Calculated properties

HSE predicts that chalcopyrite AgGaS2 in I-42d (uniaxially strained by +1.2% along [110]) (remark: without LO-TO splitting) has a highest phonon wavenumber at q = 0 (without LO–TO splitting) of 360 cm-1. In the lab, unstrained AgGaS2 (I-42d) shows a highest zone-centre phonon of 368 cm⁻¹ (a transverse E mode). PET-OMAD-S (machine-learned potential) gives Ag2HgHfSTe3 in Cm (remark: without LO-TO splitting) a highest phonon wavenumber at q = 0 (without LO–TO splitting) of 348 cm-1. GGA-PBEsol gives LaYSn2 in Amm2 (remark: without LO-TO splitting) a highest phonon wavenumber at q = 0 (without LO–TO splitting) of 161 cm-1. r²SCAN gives Li2MgGeTe4 in I-4 (remark: without LO-TO splitting) a highest phonon wavenumber at q = 0 (without LO–TO splitting) of 328 cm-1. PET-MAD-S 1.6 (machine-learned potential) predicts that CdPbSnSe3 in P3m1 (remark: without LO-TO splitting) has a highest phonon wavenumber at q = 0 (without LO–TO splitting) of 159 cm-1. GGA-PBEsol gives Sn5Ge2Si3 in R3m (under 2 GPa) (remark: without LO-TO splitting) a highest phonon wavenumber at q = 0 (without LO–TO splitting) of 373 cm-1. PET-OMat-S (machine-learned potential) predicts that V3Mo3Al2C4 in P-3m1 (remark: without LO-TO splitting) has a highest phonon wavenumber at q = 0 (without LO–TO splitting) of 686 cm-1. rVV10 gives WTiMo2Te8 in Pmm2 (under 0.5 GPa) (remark: without LO-TO splitting) a highest phonon wavenumber at q = 0 (without LO–TO splitting) of 267 cm-1. GGA-PBEsol predicts that PtGe2 in Pnnm (uniaxially strained by +1.2% along [001]) (remark: without LO-TO splitting) has a highest phonon wavenumber at q = 0 (without LO–TO splitting) of 252 cm-1. GGA-PBEsol gives Sr3As2 in P-3m1 (at the lattice parameters of Ca3As2) (remark: without LO-TO splitting) a highest phonon wavenumber at q = 0 (without LO–TO splitting) of 210 cm-1. GGA-PBEsol predicts that PtNi2 in Cmcm (remark: without LO-TO splitting) has a highest phonon wavenumber at q = 0 (without LO–TO splitting) of 257 cm-1. HSE gives Hf2Ge in I4/mcm (+4.5% [001]/[110] shear strain) (remark: without LO-TO splitting) a highest phonon wavenumber at q = 0 (without LO–TO splitting) of 253 cm-1.